Computed values

Crystal & Space group & System & measured & Functional & Remark & Result \\
\hline
orthorhombic ordered Mg$_{0.75}$Cd$_{0.25}$F$_{2}$ & Immm & - & - & DFT-r2SCAN & - & orientationally averaged electronic relative permittivity ε$_{r}$,∞ 2.078; orientationally averaged refractive index in the long-wavelength limit 1.441 \\
wurtzite zinc(II) sulfide & - & 6 GPa & ZnS (P63mc) at ambient pressure: volume 19.81 Å³/atom (diffraction) & DFT-PBEsol & - & atomic volume 18 A^3/atom \\
cubic Co4 Nb1 Ni1 & F$\bar{4}$3m & - & - & DFT-r2SCAN & doubtful & bulk modulus B$_{0}$ 202 GPa \\
MgScZnSn & F-43m & - & - & DFT-r2SCAN & - & lowest q = 0 optical phonon frequency ν$_{opt}$ (minus sign if imaginary) 113.0 cm-1 \\
tetragonal Pd7 V1 & I4/mmm & +1% strain applied along the [110] axis & - & rVV10 & - & theoretical bandgap energy 0.0 eV \\
orthorhombic Au1 Pd1 & Pmmn & - & - & DFT-r2SCAN & doubtful & mean Fermi speed 3.648 10⁵ m/s \\
tetragonal Al1 Ba1 Ga2 Hg1 & I$\bar{4}$m2 & - & - & DFT (LDA) & - & N(E) within ~0.2 eV of E$_{F}$ 0.288 states/eV per atom \\
Hg2Sn4Se5Te & P3m1 & - & - & DFT-PBEsol & - & N(E) within ~0.4 eV of E$_{F}$ 0.361 states/eV per atom \\
orthorhombic Br3 F1 & Cmc2$_{1}$ & 6 GPa & - & SCAN+rVV10 & - & atomic volume 21 A^3/atom \\
InGaPSb & Pmm2 & +1% biaxial strain in the (100) plane & - & WC & - & energy difference ΔE with respect to the unstrained lattice 2.042 meV/atom; mean in-plane stress σ$_{∥}$ (positive = tensile) 1.186 GPa \\
cubic calcium difluoride & - & -0.75% strain applied along the [111] axis & unstrained CaF2 (Fm-3m): smallest direct gap 12.1 eV (far-UV reflectance) & DFT-PBEsol & - & theoretical direct band gap 7.477 eV \\
tetragonal Ag1 Hf1 Zn1 Zr1 & P4mm & - & - & DFT-HSE06 & doubtful: it includes the strain energy of another functional's geometry & formation energy from the elements -0.1 eV atom⁻¹ \\